| crystal | symmetry | theory | result | measured |
|---|---|---|---|---|
| Ag2AlCr2S6 | C2/m, no. 12 | HSE06 | calculated direct gap Eg^dir 0.68 eV | - |
| LiNpSeS | R3m, no. 160 | HSE06 | calculated direct gap Eg^dir 1.42 eV | - |
| half-Heusler LiMgP | F-43m | HSE06 | calculated direct gap Eg^dir 3.29 eV; bandgap calculated with spin–orbit coupling (SOC) 2.15 eV | band gap 2.3 eV (cubic MgAgAs type (C1b, half-Heusler), powder, 300 K, UV-Vis diffuse reflectance) |
| C12H16ClN | P21, no. 4 | HSE06 | calculated direct gap Eg^dir 5.57 eV; bandgap calculated with spin–orbit coupling (SOC) 5.49 eV | - |
| CdThI6 | P-31m, no. 162 | r2SCAN+rVV10 | calculated direct gap Eg^dir 2.74 eV; bandgap calculated with spin–orbit coupling (SOC) 2.52 eV | - |
| MgV3O8 | P21/c, no. 14 | HSE06 | calculated direct gap Eg^dir 2.94 eV | - |
| C13H9BrN2 | P-1, no. 2 | HSE06 | calculated direct gap Eg^dir 2.31 eV; bandgap calculated with spin–orbit coupling (SOC) 2.31 eV | - |
| Ca2VO4 | Pbam | HSE06 | calculated direct gap Eg^dir 3.29 eV | - |
| SiAsSe | Pnna, no. 52 | HSE06 | calculated direct gap Eg^dir 2.92 eV; bandgap calculated with spin–orbit coupling (SOC) 2.74 eV | - |
| CuMnPtS4 | Imma, no. 74 | HSE06 | calculated direct gap Eg^dir 0.79 eV | - |
| TlNpSnBr6 | P-31c, no. 163 | HSE06 | calculated direct gap Eg^dir 3.34 eV | - |
| LaSe2F | Cm, no. 8 | HSE06 | calculated direct gap Eg^dir 1.10 eV; bandgap calculated with spin–orbit coupling (SOC) 0.87 eV | - |